Simulation summary

At the PBE level, Hf$_3$CdC (space group Pm$\bar{3}$m, cubic) shows a mean atomic volume of 18.4 Å³/atom. At the r2SCAN+rVV10, from the optical spectrum level, NaBaCu$_2$As$_2$ (space group P$\bar{3}$m1, trigonal) shows a free-carrier plasma energy of 3.63 eV. According to PBE, LiSrGa (space group P$\bar{6}$m2, hexagonal) has a density of 3.31 g/cm³, a formation energy with respect to competing phases of 69 meV atom⁻¹, a cohesive energy of 2.17 eV atom⁻¹ and a DOS(E$_F$) of 0.90 per eV per atom. At the r2SCAN+rVV10 level, Cs$_2$PdAt$_6$ (space group I4/mmm, tetragonal) shows a mean atomic volume of 43.2 Å³/atom. According to r²SCAN, MgPtGe (space group F$\bar{4}$3m, cubic) has an avg. imaginary dielectric constant from band-to-band transitions (800–2500 nm) of 21.6, a mean absorption cross section per unit volume of a small sphere in water at wavelengths from 700 to 1350 nm of 2.4 μm² per μm³ and a mean absorption cross section per unit volume of a small sphere in water at wavelengths from 400 to 700 nm of 41.5 μm² per μm³. At the a sum over the Fermi surface (r2SCAN on LDA's structure, without spin-orbit coupling) level, CuTh$_2$Te$_6$ (space group Pm, monoclinic) shows a current spin polarisation (positive for majority spin) of 0.0 %. According to r²SCAN, Li$_2$In$_3$ (space group C2/m, monoclinic) has a mean atomic volume of 21.3 Å³/atom. According to r²SCAN, Ti2W4Tc (space group R-3m) has an E$_{form}$ of -0.20 eV atom⁻¹. At the r²SCAN level, TeSe$_2$ (space group C2, monoclinic) shows a theoretical E$_P$ at the smallest direct gap of 2.54 eV and a theoretical offset of the absorption edge above E$_g$ of 0.19 eV. At the PBEsol, fully quasi-harmonic level, Zr$_3$O (space group P$\bar{3}$1m, trigonal) shows a full-QHA α$_V$/3 at 300 K (PBEsol) of 7.6 ppm/°C. According to r²SCAN, LuNi$_2$B (space group P6$_2$22, hexagonal) has a mean atomic volume of 12.8 Å³/atom. At the HSE06 level, Ag$_2$GeS$_3$ (space group Cmc2$_1$, orthorhombic) shows a theoretical E$_{gap}$ of 1.64 eV. As measured, Ag2GeS3 (Cmc21) has a band gap of 2.04 eV (powder, UV-vis diffuse reflectance). According to r2SCAN+rVV10, K$_2$TcCl$_6$ (space group Fm$\bar{3}$m, cubic) has a density of 2.82 g/cm³, a formation energy with respect to competing phases of -118 meV atom⁻¹ and a cohesive energy of 3.53 eV atom⁻¹. According to PBE, PtZnGe (space group F$\bar{4}$3m, cubic) has a magnetic moment of 0.00 μ_B/atom. According to r2SCAN, from the Fermi surface, LiCu$_2$Si (space group Fm$\bar{3}$m, cubic) has a mean intraband plasma frequency of 7.78 eV. At the PBEsol level, Sc3SnC (space group Pm-3m) shows a smallest principal value of the phonon-limited resistivity tensor at 300 K of 23.15 μΩ-cm, an electrical resistivity anisotropy ratio (max/min) of 1.00, an electron-phonon resistivity at 77 K in the Ziman approximation of 2.05 μΩ-cm, a temperature coefficient of resistivity (TCR) due to electron-phonon scattering at 300 K of 0.41 % per K, a Drude scattering time τ at 300 K of 23.5 fs and a plasma frequency (PBEsol) of 3.00 eV.